Calculations on CuH2KTe2 (No. 6) with PBE yield a density ρ of 3.576 g/cc, an avg. NN distance r_NN of 2.032 Å, a lattice parameter a of 4.821 Å, a lattice parameter b of 4.722 Å, a c of 7.467 Å and a lattice parameter β (conventional cell) of 100.6 deg. With PET-OMAD-S (machine-learned potential), we obtain for C2TaTi (No. 10) (+0.75% uniaxial strain along [001]) a volume of 10.5 Å3/atom. Calculations on defect chalcopyrite Ga2S4Zn (-0.5% uniaxial strain along [100]) with r2SCAN yield a hole effective mass m_h* harmonically averaged over directions of 0.489 mₑ, a strain energy per atom of 0.107 meV/atom and a σ_uniaxial (tensile > 0) of -0.247 GPa. Calculations on NbO4Ti (No. 115) (at 8 GPa) with PBE yield a lattice parameter a of 3.448 Å, a c of 5.065 Å, a density ρ of 5.645 g/cc, an avg. NN distance r_NN of 1.963 Å and a ⟨d_NN⟩ (Ti site, 4-fold coordination) of 1.964 Å. With PET-OMat-S (machine-learned potential), we obtain for GeSnTe2 (No. 166) (+1.6% biaxial strain in the (0001) plane) a strain energy per atom of 2.990 meV/atom and a ⟨σ_∥⟩ (tension positive) of 0.954 GPa. Calculations on an isolated sheet of MoSe2 (on the lattice of MoS2) with PBE yield an E_vac − E_CBM of 3.78 eV. Calculations on Hf2LaNaO6 (No. 38) with PBEsol yield an electron band mass of 0.82 mₑ. With vdW-DF-C09, we obtain for SSeZn2 (No. 156) a hole effective mass m_h* harmonically averaged over directions of 0.381 mₑ. Calculations on SeTi (No. 62) (+2.4% uniaxial strain along [100]) with PBEsol yield a DOS near E_F (about ±0.2 eV) of 0.518 states/eV per atom, a strain energy per atom of 2.653 meV/atom and a σ_uniaxial (tensile > 0) of 2.201 GPa. As measured, CdO (Fm-3m) has a volume of 12.95 Å³/atom (diffraction). Calculations on wurtzite CdO (P63mc) with PBE yield a volume of 16.8 Å3/atom. Calculations on InAlAsSb (Pmm2) with PBE+D4 (remark: doubtful: the gap is so narrow that the bands may be crossed or inverted) yield a theoretical band gap of 0.06 eV. With LDA, we obtain for AlGa2O6Sc (No. 8) (at 2.5 GPa) (remark: doubtful) a hole effective mass m_h* harmonically averaged over directions of 2.566 mₑ.